MoSSe (#156) by optB88-vdW → stiffness matrix element C44 13.67 GPa, ν (Hill average) 0.244
Nb4C3Ge (#194) by PET-OMat-S (machine-learned potential) → stiffness matrix element C44 161.8 GPa, ν (Hill average) 0.256, longitudinal wave velocity of the polycrystalline aggregate 7.357 km s⁻¹, polycrystalline shear wave velocity 4.214 km s⁻¹, elastic Debye temperature θD 593.0 K
PtNi3AuZn3 (P-4m2) by PET-OMat-S (machine-learned potential) → stiffness matrix element C44 66.44 GPa
Ag2TaNbO6 (#148) by SevenNet-l3i5 (machine-learned potential) → stiffness matrix element C44 59.34 GPa, ν (Hill average) 0.339, longitudinal wave velocity of the polycrystalline aggregate 5.658 km s⁻¹, polycrystalline shear wave velocity 2.790 km s⁻¹, elastic Debye temperature θD 401.1 K
InGa2AlO6 (R3) by SevenNet-0 (machine-learned potential) → stiffness matrix element C44 60.34 GPa, ν (Hill average) 0.324, longitudinal wave velocity of the polycrystalline aggregate 6.843 km s⁻¹, polycrystalline shear wave velocity 3.492 km s⁻¹, elastic Debye temperature θD 532.1 K
LaSc2S4I (#123), same cell size and shape as LaSc2S4Br by PET-MAD-S 1.6 (machine-learned potential) → stiffness matrix element C44 0.57 GPa, ν (Hill average) 0.428
L12 TiZn3 (#221), same cell size and shape as TiPd3 by optB88-vdW → stiffness matrix element C44 86.12 GPa, ν (Hill average) 0.282, longitudinal wave velocity of the polycrystalline aggregate 5.191 km s⁻¹, polycrystalline shear wave velocity 2.858 km s⁻¹, elastic Debye temperature θD 384.0 K
GaAlPSb (R3m) by MACE-MPA-0 (machine-learned potential) → stiffness matrix element C44 27.21 GPa, ν (Hill average) 0.303, Vickers hardness predicted by an empirical model 4.470 GPa, longitudinal wave velocity of the polycrystalline aggregate 5.011 km s⁻¹, polycrystalline shear wave velocity 2.665 km s⁻¹, elastic Debye temperature θD 303.8 K
MgSn7O8 (I4mm) by MACE-MPA-0+D3(BJ) (machine-learned potential) → stiffness matrix element C44 18.51 GPa, ν (Hill average) 0.330
dhcp metallic silver by MACE-MPA-0 (machine-learned potential) → stiffness matrix element C44 22.80 GPa, ν (Hill average) 0.351, longitudinal wave velocity of the polycrystalline aggregate 3.430 km s⁻¹, polycrystalline shear wave velocity 1.644 km s⁻¹, elastic Debye temperature θD 209.9 K; vs experimental value: Ag (Fm-3m): transverse speed of sound = 1.61 km/s (polycrystal, 295 K), Debye temperature = 216 K (290 K, from elastic constants); Ag (fcc, Fm-3m): Poisson's ratio = 0.37 (annealed); Ag (phase not stated): longitudinal speed of sound = 3.65 km/s (bulk (plate) velocity)
TaWNbP3 (#156) by MACE-MPA-0 (machine-learned potential) → stiffness matrix element C44 155.8 GPa
Ni3PdIn2 (#107) by SevenNet-0 (machine-learned potential) → stiffness matrix element C44 5.77 GPa, ν (Hill average) 0.433